| Compound | Space group | Case | Method | Remark | Computed band gap [eV] | experiment |
|---|---|---|---|---|---|---|
| cubic ScLiRb2F6 | No. 225 | - | DFT-HSE06 | - | 9.4 | - |
| tetragonal Al3PtLa | No. 107 | - | DFT-r2SCAN | - | 0.0 | - |
| monoclinic Pb2OSe | No. 15 | - | DD-r2SCANH with spin-orbit coupling | - | 1.1 | - |
| tetragonal Ga2TeS2 | No. 109 | - | DFT-HSE06 | - | 3.0 | - |
| cubic Au2S | No. 224 | - | rev-vdW-DF2 | - | 2.1 | - |
| BaAl(BO3)F2 | P-62c | - | an optimally tuned hybrid with spin-orbit coupling | - | 10.3 | optical gap = 7.52 eV (UV absorption edge) |
| hexagonal Sn2CaP2 | No. 194 | - | DFT-HSE06 | - | 0.8 | - |
| tetragonal ZnLi2SiTe4 | No. 121 | - | G0W0 with spin-orbit coupling | - | 2.1 | - |
| Mg2ZnP2 | P3m1 | - | QSGW | - | 2.2 | - |
| tetragonal TmPO4 | No. 141 | - | r2SCAN+rVV10 | 4f levels left out | 7.0 | - |
| GaSiTe | R-3m | - | G0W0 with spin-orbit coupling | - | 1.4 | - |
| rhombohedral WBi6O12 | No. 148 | - | DFT-HSE06 | - | 3.4 | - |
| tetragonal In4Nd3Ge | No. 140 | no spin | DFT-r2SCAN | 4f levels left out | 0.0 | - |
| trigonal Ge5Te6 | No. 163 | - | DFT-r2SCAN | - | 0.0 | - |
| tetragonal AgSc3O | No. 140 | - | DFT-r2SCAN | - | 0.0 | - |
| tetragonal AgKSe | No. 129 | - | DFT-HSE06 | - | 1.4 | - |